First-principles data

Formula  Symmetry  System  Theory  Calculated E<sub>g</sub> [eV]  observed
CrPbF<sub>6</sub>  R-3m, No. 166  on the lattice of PbRhF6  BEEF-vdW  0.00  -
ruthenium sesquisilicide  P-3m1, No. 164  -  AM05  0.00  Ru2Si3 (orthorhombic, Pbcn): band gap 1.08 eV (single crystal, from intrinsic-region resistivity, electrical resistivity)
AlNb<sub>5</sub>C<sub>2</sub>  P-6m2, No. 187  -  DFT (r2SCAN)  0.00  -
Mg<sub>2</sub>Pb<sub>2</sub>SSe<sub>3</sub>  P4mm, No. 99  at 6 GPa  GLLB-SC  1.61  -
C<sub>4</sub>H<sub>7</sub>I<sub>2</sub>NS<sub>2</sub>  Cc, No. 9  +2.4% uniaxial strain along [010]  hybrid DFT (HSE06)  3.19  -
WNb<sub>3</sub>  Immm, No. 71  -  hybrid DFT (HSE06)  0.00  -
Te  P3121  -1.2% uniaxial strain along [0001]  hybrid DFT (HSE06)  1.10  unstrained Te (hexagonal, P3121): band gap 0.33 eV
CoRb<sub>2</sub>F<sub>4</sub>  I4/mmm, No. 139  spins ferromagnetic  rMS-RPBEl  0.00  -
Ga<sub>4</sub>NbZr  P6/mmm, No. 191  -  rev-vdW-DF2  0.00  -
Pt7Li3  C2/m  -  OFR2  0.00  -
HgMgCd<sub>4</sub>Se<sub>4</sub>Te<sub>2</sub>  Pmm2, No. 25  at 1.5 GPa  hybrid DFT (HSE06)  1.20  -
GaY<sub>3</sub>Se<sub>4</sub>S<sub>2</sub>  P1, No. 1  +2.4% biaxial strain in the (001) plane  hybrid DFT (HSE06)  2.45  -
AuAgNa<sub>2</sub>Se<sub>2</sub>  P-6m2, No. 187  -  HSE12s  0.00  -
ZnCdGeSe<sub>4</sub>  I-4, No. 82  -4.5% biaxial strain in the (001) plane, other dimensions held  r2SCAN0  2.86  -
A15 trimolybdenum silicide  Pm-3n, No. 223  -  optB88-vdW  0.00  band gap 0 eV (a metal, no gap)
Mn2Co3Au3  Pmmm  on the lattice of Mn2Pd3Au3  SOGGA11  0.00  -